Calculated properties

formula	space group	experiment	functional	result
MgLaAuGe2	I-4m2	-	DFT (PBEsol)	D(E) averaged from about 0.2 eV below to about 0.2 eV above E_F 0.536 states/eV per atom; polycrystalline shear modulus in the Voigt-Reuss-Hill approximation 29.61 GPa; Hill Young's modulus E_H 79.41 GPa; elastic stiffness coefficient c11 142.0 GPa; elastic stiffness coefficient c12 47.01 GPa; elastic stiffness coefficient c13 64.43 GPa
AuSe	C2/m	a = 8.363 Å (powder X-ray diffraction, on the paper's own axes)	rVV10	unit cell dimension a 8.148 Å; length of lattice vector b 3.790 Å; unit cell dimension c 6.598 Å; density 9.417 g/cc; nearest-neighbor distance averaged over all atoms 2.508 Å; cell angle beta (conventional cell) 107.2 °